Computed values

Compound & Space group & System & Method & Remark & Result & experiment \\
\hline
La6SnTe7 & No. 146 & - & r2SCAN+rVV10 & - & net spin moment 0.00 Bohr magnetons per atom & - \\
GeNa2S4Zn & No. 7 & - & DFT (r2SCAN) & - & formation energy from the elements -0.98 eV/atom & - \\
Cs5YBi4Te10 & C2/m & - & r2SCAN+rVV10 & - & bulk modulus B 29 GPa & - \\
AlCu2Pt4Zn & No. 65 & - & DFT (r2SCAN) & - & crystal density 15.08 g/cm³; formation energy ΔEcp relative to the most competing phases -8 meV/atom; atomisation energy per atom 5.04 eV/atom; DOS at EF 0.28 per eV per atom & - \\
Sn3GeO8 & P2/m & - & DFT (r2SCAN) & - & net spin moment 0.00 Bohr magnetons per atom & - \\
C14Cs2Te3 & No. 1 & - & r2SCAN+rVV10 & - & formation energy from the elements -0.18 eV/atom & - \\
KTl7U2O10 & P1 & N on O's site & the study of a defect (r2SCAN, against HSE06's band edges) & - & defect formation enthalpy at mid-gap EF under the growth conditions most favourable to the defect 3.18 eV & - \\
N20Sc4Zr15 & No. 166 & - & a learned potential, on a structure that the potential relaxed and DFT didn't & - & volume of the MLFF-optimized structure without DFT optimization 11.82 Å3/atom; MLIP formation energy (MLIP-relaxed structure, no DFT relaxation) -1.866 eV/atom; ML-potential decomposition energy (negative if stable, structure relaxed by the potential and not by DFT) 67 meV/atom & - \\
BCs3Ga2S4Te2 & No. 2 & - & r2SCAN+rVV10 & with most of the surface rearranged & Wulff shape flatness 1.55; area fraction of the dominant facet family in the Wulff shape 26 % & - \\
Bi11MnO11(SO3)6F & P1 & - & DFT (r2SCAN) & - & formation energy from the elements -1.38 eV/atom & - \\
PtGe2 & Cmce & - & DFT (r2SCAN) & - & volume per atom 17.5 Å3/atom & PtGe2 (Pnnm): volume 17.39 Å³/atom (diffraction) \\
Th2CF & R-3m & - & r2SCAN+rVV10 & - & shear elastic modulus 68 GPa; E 173 GPa & - \\
Br3Cd2Cl7Tl6(10-3) slab & No. 6 & - & r2SCAN+rVV10 & - & γ_surf 0.27 J/m^2 & - \\
Cd14SnTe16 & No. 121 & - & r2SCAN+rVV10 & - & crystal density 5.69 g/cm³; formation energy ΔEcp relative to the most competing phases 90 meV/atom; atomisation energy per atom 2.40 eV/atom & - \\
Mo3O12Rh2(100) slab & No. 60 & - & r2SCAN+U & - & adsorption energy for NH3 bound to a cationic metal or metalloid centre -2.37 eV & - \\
CuK15N16O16Si16 & No. 1 & treated as non-magnetic & DFT (r2SCAN) & - & volume per atom 13.5 Å3/atom & - \\
P4Pa3 & No. 220 & - & DFT (r2SCAN) & - & crystal density 9.52 g/cm³; formation energy ΔEcp relative to the most competing phases -27 meV/atom; atomisation energy per atom 6.03 eV/atom; DOS at EF 1.37 per eV per atom & - \\
Al2C9O4Si9 & No. 156 & - & r2SCAN+rVV10 & - & net spin moment 0.00 Bohr magnetons per atom & - \\
ZrO2 & Pbcn & O vacancy & the study of a defect in HSE06 (with r2SCAN's lattice and size correction) & - & EC − ED (HSE06) 1.68 eV; defect acceptor ionization energy EA − EV calculated with HSE06 5.34 eV; distance of the deepest anion-vacancy transition level from the closest band edge in HSE06 2.14 eV & - \\
Ba3Nb6Si4O26 & P-62m & - & DFT (r2SCAN) & - & crystal density 4.55 g/cm³; formation energy ΔEcp relative to the most competing phases -14 meV/atom; atomisation energy per atom 6.62 eV/atom & - \\
HgLi2PbTe4 & No. 121 & - & hybrid DFT (HSE06) & - & calculated band gap Eg 0.58 eV & - \\
LaNiO3 & No. 194 & - & DFT (r2SCAN) & - & net spin moment 0.00 Bohr magnetons per atom & - \\
LiSn2Te3(103) slab & No. 71 & - & r2SCAN+rVV10 & - & work function φ 4.77 eV & - \\
N7SbSi6 & No. 159 & - & hybrid DFT (HSE06) & - & calculated band gap Eg 3.56 eV & - \\